{"compound": "NbB2", "space_group": "P6/mmm", "measured": "formation enthalpy -219 kJ/mol (298 K, calorimetry)", "method": "optB86b-vdW on r2SCAN geometries", "formation enthalpy [eV/atom]": -0.74}
{"compound": "gas-phase dissociative ionization e⁻ + Zr(vinyl)Cl3 → ZrCl3⁺ + C2H3 + 2 e⁻", "method": "ωB97M-V//ωB97X-D3(BJ)", "remark": "not checked against measurements", "thermodynamic threshold (T = 0 K) [eV]": 11.28}
{"compound": "As DB [one Al, one Ga, one In back-bonded] near the Al2O3/As-terminated In0.5Ga0.5As(001) interface", "system": "1.1 Å into the In0.5Ga0.5As from interface 1, the upper As-terminated (001) face of In0.5Ga0.5As against Al2O3, total charge 0, reaction: among the atoms of As• + HF, a step that breaks F-H and forms As-H", "method": "r2SCAN+rVV10", "remark": "one path at one site in one model; not checked against measurements", "formation energy of the initial state from the neutral dangling bond and gas-phase HF [eV]": -0.16, "ΔEFS vs. DB⁰ + HF(g) [eV]": -0.86, "ΔE(∞), reactants and products each at infinite separation [eV]": 0.32}
{"compound": "amorphous InGaZnO4 with a low mass density of 5.53 g cm⁻³", "system": "O atom (bonded to 1 In, 1 Ga and 2 Zn at 1.83 to 2.61 Å), pristine, quenched model 7", "method": "r2SCAN", "remark": "such values missed their lab check; a learned potential made the glass", "¹⁷O quadrupole coupling constant (C_Q) [MHz]": 2.87, "electric field gradient asymmetry parameter": 0.85}
{"compound": "aqueous-phase Si–N bond breaking by HF in silicon nitride modeled by the Si(NH2)3-NHSiF3 cluster", "system": "3 added explicit waters, c(etchant) = 1 mol/L, along the associative path", "method": "ωB97M-V/C-PCM//B3LYP-D4", "remark": "this method missed its lab check", "relative Gibbs energy of the pre-reactive complex (25 °C, separated reactants as zero) [kJ mol⁻¹]": 15.0, "Gibbs free energy of the first transition state (Si-F bond formation) relative to the separated reactants at 25 °C [kJ mol⁻¹]": 28.1, "G_rel of the 1st intermediate (adduct, T = 25 °C, referenced to separated reactants) [kJ mol⁻¹]": -47.1, "ΔG of the second intermediate vs. separated reactants (adduct, 25 °C) [kJ mol⁻¹]": -6.6, "ΔG‡ of TS3 for Si–O formation with H transfer at 25 °C, measured from the separated reactants [kJ mol⁻¹]": 38.1, "relative free energy ΔG of the adduct INT3 at 25 °C with the separated reactants as reference [kJ mol⁻¹]": -54.8}
{"compound": "amorphous Ga-Zn-O with Ga:Zn = 2:1", "system": "O atom (bonded to 2 Ga and 1 Zn at 1.83 to 1.96 Å), pristine, quenched model 1", "method": "HSE06 on r2SCAN geometries", "remark": "such values missed their lab check; a learned potential made the glass", "¹⁷O quadrupole coupling constant (C_Q) [MHz]": 6.69}
{"compound": "Si(100)-(2×1), with one H on each dimer atom, after replacing 0.8 H per nm² by I", "system": "1.18 nm² cell", "method": "r2SCAN+rVV10", "mean net atomic charge (Bader) before modification, surface Si that gains 1 added I neighbours [e]": 0.68, "post-modification mean Bader charge of surface Si bound to 1 added I [e]": 0.35, "mean d(Si–Si) of intact back bonds, pre-modification, surface Si receiving 1 added I [Å]": 2.373, "mean interatomic distance along intact Si–Si back bonds in the modified surface, for surface Si binding 1 added I [Å]": 2.371}
{"compound": "Ge", "space_group": "Fd-3m", "system": "Ni on Ge's site at the 90° Shockley partial, Burgers vector 1/6⟨112⟩, line along ⟨110⟩, glide plane (111), core structure: glide set, with the double-period reconstruction, one defect per 16.1 Å of line", "method": "r2SCAN", "remark": "this method missed its lab check in Si", "defect–dislocation interaction energy, attraction counted as positive, Fermi energy 0.02 eV above the valence band edge [eV]": 0.77, "defect–dislocation interaction energy, attraction counted as positive, Fermi energy 0.24 eV above the valence band edge [eV]": 0.94}
{"compound": "bare Rh(111) surface", "system": "surface Rh atom (bonded to 9 Rh, and to C of the adsorbate; 0.1 Å above the adsorbate-free surface's top heavy atom; one of 2 alike) beside intact adsorbed benzotriazole, θ = 1.01 nm⁻²", "method": "r2SCAN ΔSCF on r2SCAN+rVV10 geometries", "remark": "its lab check passed, but had no case like this", "Rh 3d5/2 BE (vs. EF, one-point calibration to experiment) [eV]": 306.93, "XPS chemical shift of Rh 3d5/2 from the substrate component [eV]": -0.29, "initial-state term of ΔEB(Rh 3d5/2) relative to the substrate line [eV]": -0.48, "screening component of the substrate-referenced rhodium 3d5/2 binding-energy shift [eV]": 0.19}
{"compound": "amorphous TiO2 with 4.1 OH per nm²", "system": "tetrakis(dimethylamido)titanium adsorbed on a full inhibitor layer of (dimethylamino)trimethylsilane (bound by SiMe3(NMe2) + H* → SiC3H9* + C2H7N; 3.4 per nm²), less one molecule per cell,, 1.46 nm² cell", "method": "r2SCAN+rVV10", "remark": "not checked against measurements; one patch of a glass that a learned potential made", "molecular adsorption energy (negative if bound) [eV]": -0.89}
{"compound": "the product complex of the gas-phase protolysis Mo(CH2CHCH2)Cp(CO)2 + HCl → MoCpCl(CO)2 + CH3CHCH2", "system": "singlet", "method": "ωB97X-D3(BJ)", "H–C separation for the bond created by the reaction [Å]": 1.10, "Mayer bond order (MBO) of the H–C bond created during the reaction": 0.97}
{"compound": "pristine Mo(110)", "system": "reaction TiCl4 → TiCl2* + Cl* + Cl* (in which further bonds part too), A = 1.12 nm² per cell", "method": "optB88-vdW//r2SCAN+rVV10", "remark": "r2SCAN+rVV10 missed its lab check on barriers; a higher saddle may lie on the way; an unconfirmed saddle; the saddle may be that of another motion", "energy of the transition state with respect to the separated reactants [eV]": -3.60, "max ΔE‡ from a minimum on the path [eV]": 0.01}
{"compound": "the reactant complex of the gas-phase protolysis Cu(Me-amd) + HI → CuI + HMe-amd", "system": "singlet; HMe-amd: N,N'-dimethylacetamidine, Me-amd: N,N'-dimethylacetamidinate", "method": "r2SCAN-D4//ωB97X-D3(BJ)", "remark": "not checked against measurements", "enthalpy minus the summed enthalpies of the isolated reactants, all at 298 K [kJ mol⁻¹]": -150.2}
{"compound": "amorphous In-Ga-Zn oxide (In:Ga:Zn = 2:1:1)", "system": "O vacancy (charge +1; the missing O was bonded to 1 In, 1 Ga and 1 Zn; nearest metals Ga at 1.6 Å, In at 2.3 Å, Zn at 2.6 Å, Ga at 3.4 Å and Zn at 3.5 Å)", "method": "r2SCAN", "remark": "not checked against measurements; a learned potential made the glass; this form is never the stable one in HSE06", "standard deviation of the complete electron paramagnetic resonance line shape from hyperfine coupling to indium, gallium and hydrogen nuclei [mT]": 77.8, "overall ESR hyperfine broadening from In, Ga and H nuclei (standard deviation σ, single dominant nucleus excluded) [mT]": 25.6, "PR_spin (fraction of cell, ≈170 atoms)": 0.036}
{"compound": "polar o-phase (Pca21) Hf0.5Zr0.5O2 (001) film with 2 layers of metal ions and vacuum on both sides", "system": "c as the polar axis, Hf and Zr alternating plane by plane, 26 Å² slab cell with 1 × (F replacing O on its negative face plus F⁻ added on its positive face)", "method": "HSE06 on r2SCAN+rVV10 geometries", "remark": "not checked against measurements; it may have no barrier to the lower form; rough, as the bare film leaves this phase; only metastable", "reaction energy ΔEr of the bare film with HF, releasing H2O, per pair of charges placed on the faces (negative if exothermic) [eV]": -1.168}
{"compound": "B2 OsHf", "system": "DFT-r2SCAN optimised crystal structure", "method": "HSE06 + Boltzmann transport with a constant mean free path", "remark": "the same calculation in r2SCAN missed its lab check", "normal Hall coefficient at 295 K (low field, negative for n-type conduction) [×10⁻¹⁰ m³/C]": 8.02}
{"compound": "gas-phase dissociation AlMe2(NH2)⁺ → AlMe2⁺ + NH2", "method": "ωB97M-V//ωB97X-D3(BJ)", "remark": "not checked against measurements", "ΔE of dissociation at 0 K [eV]": 1.80}
{"compound": "tetragonal (P42/nmc) Hf0.5Zr0.5O2 with Pb on 6.25% of the cation sites and compensating vacancies on 3.12% of the O sites", "system": "stress-free, one quasi-random Hf15Zr15Pb2O62 cell", "method": "r2SCAN", "remark": "the same calculation in r2SCAN+rVV10 missed its lab check; the tetragonal cell is distorted, and is tetragonal only on average", "average clamped static dielectric constant": 29.2, "smallest principal static relative permittivity, strain-clamped": 25.5, "ε2^S (static, ε1^S ≤ ε2^S ≤ ε3^S, principal values)": 29.3, "largest principal static dielectric constant at fixed strain": 32.9}
{"compound": "low (α) cristobalite SiO2(101) with 4.9 nm⁻² single silanols, after F substitution of 4.9 nm⁻² OH", "system": "surface area of 1.63 nm² per cell", "method": "r2SCAN+rVV10", "remark": "from a provisional projection", "average ICOHP of the F-Si bonds for added F coordinated to 1 Si [eV]": -9.21, "ICOBI-derived mean bond order of F–Si bonds formed by added F having 1 Si in the first coordination shell": 0.69}
{"compound": "InAs (indium arsenide)", "system": "interstitial lithium atom, best-case growth conditions for incorporation, μ_Li = -0.92 eV with the elemental standard state as zero", "method": "r2SCAN+rVV10 with HSE06 band edges", "remark": "a lower state may be missing; not checked against measurements", "ΔEf(q = +1) with the Fermi energy at the VBM [eV]": -0.50, "defect formation energy E^f for a mid-gap Fermi level [eV]": -0.29}
{"compound": "amorphous Ga-Zn-O with Ga:Zn = 1:1", "system": "O atom (neighbours Ga at 1.89 Å (which has 4 O), Ga at 1.94 Å (5 O), Zn at 1.99 Å (3 O), Zn at 2.18 Å (4 O); 2.5 Å from the defect) at an O vacancy (charge 0; the missing O was bonded to 1 Ga and 3 Zn; nearest metals Zn at 1.5 Å, Ga at 1.7 Å, Zn at 1.8 Å, Zn at 2.5 Å and Ga at 3.3 Å)", "method": "LAK on r2SCAN geometries", "remark": "such values missed their lab check; a learned potential made the glass", "¹⁷O quadrupole coupling constant (C_Q) [MHz]": 2.51, "electric field gradient asymmetry parameter": 0.58}
{"compound": "gaseous TiCl3(OCH2CF3)", "system": "name: trichloro(2,2,2-trifluoroethoxo)titanium", "method": "ωB97X-D3(BJ)", "Hirshfeld charge on Ti [e]": 0.49, "Hirshfeld partial charge on each chlorine atom [e]": -0.13, "Hirshfeld charge on the 2,2,2-trifluoroethoxo ligand [e]": -0.08}
{"compound": "CF3COOH on unpassivated C54-TiSi2(001)", "system": "0.64 intact molecules per nm²", "method": "r2SCAN+rVV10", "remark": "not checked against measurements; the thin slab distorts; the surface is metastable, as it has a lower form", "binding energy to the surface (negative if bound) [eV]": -2.68}
{"compound": "gaseous SiHF", "system": "name: fluorosilylene", "method": "ωB97M-V//ωB97X-D3(BJ)", "lowest-energy spin multiplicity": 1}